Calculated properties

According to rev-vdW-DF2, SnSb2Se2Te2 (R3m) has a lattice parameter a of 4.228 Å and a unit cell dimension c of 40.69 Å.

At the DFT (PBE) level, Zr at the Nb position in N-phase sodium niobium oxide (sublattice concentration 1/6) shows a lattice parameter a of 5.570 Å, a unit cell dimension c of 13.97 Å, an average nearest-neighbor distance at the 3-coordinate dopant site of 2.025 Å and a change in cell volume per atom of 1.801 %.

According to DFT (PBEsol), Si at the Sb position (next to 1 Ga and 3 In) in InGa2Sb3 (P3m1) (x_Si = 8.33%) has a lattice parameter a of 4.374 Å, a unit cell dimension c of 10.78 Å, an average nearest-neighbor distance at the 4-coordinate dopant site of 2.514 Å and a change in cell volume per atom of -2.632 %.

According to DFT (r2SCAN), In2Ga2P3As (Cmm2) has a lattice parameter a of 8.066 Å, a b-axis length of 8.087 Å and a unit cell dimension c of 5.770 Å.

According to DFT (r2SCAN), Bi at the Hf position (site 2 of 4) in Hf4TiC2N3 (Cm) (sublattice concentration 1/12) has a lattice parameter a of 5.602 Å, a b-axis length of 3.234 Å, a unit cell dimension c of 13.25 Å, an average nearest-neighbor distance at the 6-coordinate dopant site of 2.447 Å and a change in cell volume per atom of 2.659 %.

At the DFT (PBEsol) level, Pb at the In position in InGaPAs (P3m1) (sublattice concentration 1/9) shows a lattice parameter a of 4.092 Å, a unit cell dimension c of 6.725 Å, an average nearest-neighbor distance at the 4-coordinate dopant site of 2.677 Å and a change in cell volume per atom of 1.518 %.

Measurements on InBO3 (R-3c) find a = 4.822, c = 15.438 Å (296 K, diffraction). At the DFT (r2SCAN) level, calcite-type indium orthoborate shows a lattice parameter a of 4.841 Å and a unit cell dimension c of 15.51 Å.

At the DFT (PBE) level, Br at the O position (site 1 of 3) in ordered Mg0.6Zn0.4O (R-3m) (sublattice concentration 1/20) shows a lattice parameter a of 3.086 Å, a unit cell dimension c of 38.04 Å, an average nearest-neighbor distance at the 6-coordinate dopant site of 2.467 Å and a change in cell volume per atom of 6.341 %.